Compound; Symmetry; System; observed; Method; Result
wurtzite SiC; -; -1.2% axial strain in the [1-100] direction; unstrained SiC (P63mc): electronic permittivity 6.51 (in the basal plane, long-wavelength limit of Cauchy fit to measured indices); GGA-PBEsol; "lowest optical-branch frequency at the BZ center (negative for an imaginary mode) 251.9 cm-1; average ε∞ 7.143"
Zn4PtSeTe4; P4mm; -; -; PET-MAD-S 1.6 (machine-learned potential); lowest optical-branch frequency at the BZ center (negative for an imaginary mode) -53.10 cm-1
Mg4SiGe; R-3m; -; -; GGA-PBE; lowest optical-branch frequency at the BZ center (negative for an imaginary mode) 98.16 cm-1
SnGe3; P-3m1; (0001) in-plane biaxial strain of -1.6%; -; PET-OMat-S (machine-learned potential); lowest optical-branch frequency at the BZ center (negative for an imaginary mode) 36.14 cm-1
Ga2AlAs2Sb; Imm2; -; -; r²SCAN; lowest optical-branch frequency at the BZ center (negative for an imaginary mode) 66.88 cm-1
InGa3Te4; P3m1; in the unit cell of InGa3Se4; -; PET-OMat-S+D3(BJ) (machine-learned potential); lowest optical-branch frequency at the BZ center (negative for an imaginary mode) 21.94 cm-1
CdHgZnSe3; Imm2; -; -; Stillinger-Weber (force field); lowest optical-branch frequency at the BZ center (negative for an imaginary mode) 60.21 cm-1
CsCl-type CoAl; -; +2% strain along [111], no Poisson relaxation; -; EAM (force field); lowest optical-branch frequency at the BZ center (negative for an imaginary mode) 332.4 cm-1
CdCl2; -; 2D sheet; -; LDA; lowest optical-branch frequency at the BZ center (negative for an imaginary mode) 130.7 cm-1
InGaSe2; R3m; (0001) in-plane biaxial strain of +1%; -; PET-MAD-S 1.6+D3(BJ) (machine-learned potential); lowest optical-branch frequency at the BZ center (negative for an imaginary mode) 45.50 cm-1
Pt2AgZn; Pmmm; (100) in-plane biaxial strain of -1%; -; PET-MAD-S 1.6 (machine-learned potential); lowest optical-branch frequency at the BZ center (negative for an imaginary mode) 76.06 cm-1
In2AlGaSb3As; Amm2; -; -; LDA; lowest optical-branch frequency at the BZ center (negative for an imaginary mode) 34.43 cm-1
calcite-type ScBO3; -; -; -; GGA-PBE; lowest optical-branch frequency at the BZ center (negative for an imaginary mode) 177.0 cm-1
Fe2PtNi5; P4/mmm; -; -; SevenNet-l3i5 (machine-learned potential); lowest optical-branch frequency at the BZ center (negative for an imaginary mode) 88.12 cm-1
L12 PtNi3; Pm-3m; -; -; vdW-DF-cx; lowest optical-branch frequency at the BZ center (negative for an imaginary mode) 174.9 cm-1
LaIrP; I41md; (110) in-plane biaxial strain of -1.5%; -; GGA-PBEsol; lowest optical-branch frequency at the BZ center (negative for an imaginary mode) 79.82 cm-1